As measured, LiH2N (I-4) has a formation enthalpy of -179.5 kJ/mol (powder, 298.15 K, National Bureau of Standards selected thermochemical value).
Q: What does PBEsol+SOC give for α-LiH<sub>2</sub>N?
A: The ΔE<sub>f</sub> is -0.6 eV/atom.

Q: What does PET-OMat-S (machine-learned potential) give for Mn<sub>2</sub>IrCoGe<sub>2</sub> (space group P-6m2)?
A: The ΔE<sub>f</sub> is -0.2 eV/atom.

Q: What does DFT-PBEsol give for CaSc<sub>2</sub>TiO<sub>6</sub> (space group Imm2)?
A: The ΔE<sub>f</sub> is -3.3 eV/atom.

Task: estimate the LAK result for Ba<sub>2</sub>ZrSnO<sub>6</sub> (space group P4/mmm) (remark: doubtful: it includes the strain energy of another functional's geometry).
Answer: ΔE<sub>f</sub> -3.1 eV/atom

Q: What does SevenNet-l3i5 (machine-learned potential) give for HfZr (space group P-6m2)?
A: The ΔE<sub>f</sub> is 0.0 eV/atom.

Q: What does DFT (r2SCAN) give for NbAg<sub>5</sub>Sn<sub>2</sub> (space group Pmm2)?
A: The ΔE<sub>f</sub> is 0.2 eV/atom.

Task: estimate the RPBE result for PdPtSi<sub>2</sub> (space group Pmc2<sub>1</sub>) (remark: doubtful: it includes the strain energy of another functional's geometry).
Answer: ΔE<sub>f</sub> -0.6 eV/atom

Q: What does DFT-PBE give for Co<sub>6</sub>Cd<sub>2</sub>CN (space group P4/mmm)?
A: The ΔE<sub>f</sub> is 0.1 eV/atom.

Q: What does DFT-PBEsol give for Pb<sub>2</sub>HfZrO<sub>6</sub> (space group Fm-3m)?
A: The ΔE<sub>f</sub> is -2.5 eV/atom.

Q: What does DFT-PBE give for BaFe<sub>2</sub>HfO<sub>6</sub> (space group R3)?
A: The ΔE<sub>f</sub> is -2.2 eV/atom.

Q: What does DFT-PBEsol give for omeiite (OsAs<sub>2</sub>)?
A: The ΔE<sub>f</sub> is -0.2 eV/atom.

Task: estimate the DFT-PBE result for Li<sub>3</sub>Te<sub>4</sub>VO<sub>12</sub> (space group P1).
Answer: ΔE<sub>f</sub> -1.5 eV/atom

Q: What does DFT-PBE give for Hf2Ti5N7 (space group Immm) (remark: doubtful: it includes the strain energy of another functional's geometry)?
A: The ΔE<sub>f</sub> is -1.8 eV/atom.

Task: estimate the DFT-PBEsol result for PtHgSi (space group F-43m).
Answer: ΔE<sub>f</sub> 0.0 eV/atom

Q: What does DFT-PBE give for Sr2PbO4-type Cd<sub>2</sub>SnO<sub>4</sub>?
A: The ΔE<sub>f</sub> is -1.3 eV/atom.

Task: estimate the PET-MAD-S 1.6 (machine-learned potential) result for HfVCN (space group R3m).
Answer: ΔE<sub>f</sub> -1.2 eV/atom

Q: What does DFT-PBE give for AlNbO4 (space group I-4m2) (remark: doubtful: it includes the strain energy of another functional's geometry)?
A: The ΔE<sub>f</sub> is -2.7 eV/atom.

Task: estimate the DFT-PBE result for Ba2SrTi3O9 (space group P4/mmm).
Answer: ΔE<sub>f</sub> -3.1 eV/atom

Q: What does DFT-PBE give for Sr<sub>2</sub>RuZrO<sub>6</sub> (space group I4/m) (remark: doubtful: it includes the strain energy of another functional's geometry)?
A: The ΔE<sub>f</sub> is -2.5 eV/atom.

Q: What does DFT-PBE give for CdCu<sub>2</sub>O<sub>3</sub> (space group I-4m2)?
A: The ΔE<sub>f</sub> is -0.6 eV/atom.

Q: What does PBE+D3(BJ) give for SnPtS<sub>2</sub>Se<sub>2</sub> (space group C2/m)?
A: The ΔE<sub>f</sub> is -0.5 eV/atom.

Q: What does DFT-PBEsol give for TaSbS<sub>5</sub> (space group I4mm) (remark: doubtful: it relaxed to a cell whose proportions differ from the given one's by over 8%)?
A: The ΔE<sub>f</sub> is -0.2 eV/atom.

Q: What does DFT (r2SCAN) give for TaCu (space group P4/nmm) (remark: doubtful: it includes the strain energy of another functional's geometry)?
A: The ΔE<sub>f</sub> is 0.2 eV/atom.

Task: estimate the DFT-PBEsol result for Cd8SSe3Te4 (space group C2/m).
Answer: ΔE<sub>f</sub> -0.4 eV/atom

Task: estimate the DFT-PBE result for PdIrSi<sub>2</sub> (space group Pmm2).
Answer: ΔE<sub>f</sub> -0.5 eV/atom

Task: estimate the PW91 result for NbZrGe<sub>2</sub>Si<sub>8</sub> (space group Amm2) (remark: doubtful: it includes the strain energy of another functional's geometry).
Answer: ΔE<sub>f</sub> 0.0 eV/atom

In the lab, SiC (3C, F-43m) shows a formation enthalpy of -64 kJ/mol.
Q: What does BLYP give for rock-salt SiC (space group Fm-3m) (remark: doubtful: it includes the strain energy of another functional's geometry)?
A: The ΔE<sub>f</sub> is 0.7 eV/atom.

Task: estimate the r2SCAN+rVV10 result for MgGeSe<sub>2</sub> (space group P4mm) (remark: doubtful: it includes the strain energy of another functional's geometry).
Answer: ΔE<sub>f</sub> -0.4 eV/atom

Q: What does MACE-MPA-0 (machine-learned potential) give for CdZn<sub>2</sub>O<sub>3</sub> (space group Cm)?
A: The ΔE<sub>f</sub> is -1.4 eV/atom.

Q: What does DFT-PBE give for Si<sub>2</sub>TeS<sub>3</sub> (space group C2)?
A: The ΔE<sub>f</sub> is -0.5 eV/atom.

Q: What does DFT (LDA) give for BiSbSeTe<sub>2</sub> (space group R3m)?
A: The ΔE<sub>f</sub> is -0.2 eV/atom.

Q: What does vdW-DF2 give for NbW<sub>3</sub>S<sub>7</sub>Se (space group Pm) (remark: doubtful: it includes the strain energy of another functional's geometry)?
A: The ΔE<sub>f</sub> is -0.8 eV/atom.